Computed values

In the lab, GaCo (Pm-3m) shows a volume of 11.98 Å³/atom (diffraction). At the PET-OMat-S (machine-learned potential) level, B2 GaCo shows a cell volume per atom of 12.0 Å^3/atom. According to WC, neutral Va_Si (site 5 of 5) in silicon carbide in No. 8 (30-atom simulation cell, Si-rich chemical potentials) (remark: doubtful: it includes the strain energy of another functional's geometry) has a formation energy E_f of 2.10 eV. At the HSE06@PBE level, the (010) surface of InAl3As4 in Cm (10.2 Å film) shows an E_vac − E_CBM of 4.17 eV. At the GGA-PBE level, the (110) facet of zinc-blende boron phosphide in No. 216 (9.6 Å thick layer) shows an E_vac − E_VBM of 5.57 eV. As measured, Bi2Te3 (R-3m) has an electron affinity of 5.2 eV. At the LDA level, a free-standing 2D crystal of tellurobismuthite (bismuth telluride) (2 layers thick) shows an E_vac − E_CBM of 4.53 eV. At the r²SCAN+rVV10 level, Se_Br (5-fold site) in tetragonal CsAuBr₃ perovskite (1/18 substitution) shows a cell spin magnetic moment of 1 μ_B and a highest spin magnetic moment among all atomic sites of 0.393 μ_B. As measured, undoped SiO2 (amorphous, fused silica) has a band gap of 8.9 eV. According to RPBE, neutral Va_O (site 2 of 3) in silica in No. 119 (periodic cell with 30 atoms) has a computed widest DOS gap near the Fermi level E_F of 5.464 eV and a computed E_LUMO − E_HOMO of 5.464 eV. According to PET-OMat-S (machine-learned potential), CaMgCo4O8 in Amm2 has a Θ_D (elastic) of 608.2 K. At the GGA-PBEsol level, the (100) facet of Co₂NiSi₆ in No. 139 (5.6 Å thick layer) shows an average distance from each atom to its closest neighbor of 2.285 Å, a z_max − z_min of the slab's atomic positions of 3.757 Å and a shortest interatomic distance d_min of 2.267 Å. At the GGA-PBEsol level, the (11-20) facet of AlBN₂ in No. 160 (4.3 Å thick layer) shows an average distance from each atom to its closest neighbor of 1.574 Å, a z_max − z_min of the slab's atomic positions of 3.075 Å and a shortest interatomic distance d_min of 1.442 Å. Experiment gives Cs2SnBr2I4 (alloy, Fm-3m) a band gap of 1.4 eV (film, from diffuse reflectance spectra). At the HSE06@PBE level, the (110) facet of Cs₂SnBr₂I₄ in No. 44 (13.7 Å thick layer) shows a computed E_g^dir of 1.487 eV. According to r²SCAN, the (001) facet of Ta₂TiC₃ in No. 139 (13.2 Å thick layer) has an E_vac − E_F of 3.46 eV.